{"formula": "Ba2CaWN4", "sg": "Fddd", "xc": "DFT (r2SCAN)", "G [GPa]": 41.3, "Young's modulus [GPa]": 106, "Poisson's ratio": 0.29, "ρ [g/cm³]": 6.30, "bulk modulus [GPa]": 83.2, "universal anisotropy": 0.16}
{"formula": "Ca2MoNi3P4", "sg": "P-4m2", "xc": "DFT (r2SCAN)", "G [GPa]": 65.2, "Young's modulus [GPa]": 167, "Poisson's ratio": 0.28, "ρ [g/cm³]": 5.26, "bulk modulus [GPa]": 128, "universal anisotropy": 0.04}
{"formula": "Mg₇H₄P₆O₂₄", "sg": "P-1, triclinic", "xc": "DFT (r2SCAN)", "G [GPa]": 60.7, "Young's modulus [GPa]": 153, "Poisson's ratio": 0.26, "ρ [g/cm³]": 2.97, "bulk modulus [GPa]": 105, "universal anisotropy": 0.22}
{"formula": "β-HfB₂O₅", "xc": "DFT (r2SCAN)", "G [GPa]": 147, "Young's modulus [GPa]": 367, "Poisson's ratio": 0.25, "ρ [g/cm³]": 6.85, "bulk modulus [GPa]": 237, "universal anisotropy": 0.11, "experimental value": "bulk modulus 223 GPa (single crystal, synchrotron single-crystal X-ray diffraction in a diamond anvil cell)"}